PET-MAD-S 1.6 (machine-learned potential) gives Ti₇Bi [I4/mmm, tetragonal] an atomic volume of 18.2 Å^3/atom.

rev-vdW-DF2 predicts that In3GaSe3S [Cm] (-2% biaxial strain in the (100) plane) has an atomic volume of 27.1 Å^3/atom.

DFT-r2SCAN gives In₂PAs [Pm, monoclinic] (+0.5% biaxial strain in the (100) plane) an atomic volume of 27.2 Å^3/atom.

DFT-r2SCAN gives Ni₃Au₆Sn₂Bi [P3m1, trigonal] an atomic volume of 18.6 Å^3/atom.

In experiments on AgAlS2 (I-42d) at ambient pressure, the volume is 20.80 Å³/atom (diffraction). MACE-MPA-0+D3(BJ) (machine-learned potential) gives chalcopyrite AgAlS₂ [I4̄2d, tetragonal] (at 2 GPa) an atomic volume of 20.3 Å^3/atom.

PET-OMAD-S (machine-learned potential) gives Ca2TiO4 [P4122] (+1% uniaxial strain along [001]) an atomic volume of 13.3 Å^3/atom.

DFT-PBEsol gives Ti₃WRu₃Co [P4mm, tetragonal] an atomic volume of 13.9 Å^3/atom.

PET-MAD-S 1.6 (machine-learned potential) gives BaSrNiSbO₆ [F4̄3m, cubic] an atomic volume of 12.5 Å^3/atom.

DFT-r2SCAN predicts that Rb2CdSiTe4 [I-42m] has an atomic volume of 36.0 Å^3/atom.

DFT-PBEsol gives ZrV₂C₂ [Immm, orthorhombic] an atomic volume of 12.0 Å^3/atom.

When unstrained Cr3Ir (Pm-3n) is measured, the volume is 12.71 Å³/atom (diffraction). mBEEF gives A15 Cr₃Ir (+1.5% biaxial strain in the (001) plane) an atomic volume of 12.0 Å^3/atom.

r2SCAN+rVV10 gives NbMo₂Se₂Te₄ [P3m1, trigonal] an atomic volume of 25.2 Å^3/atom.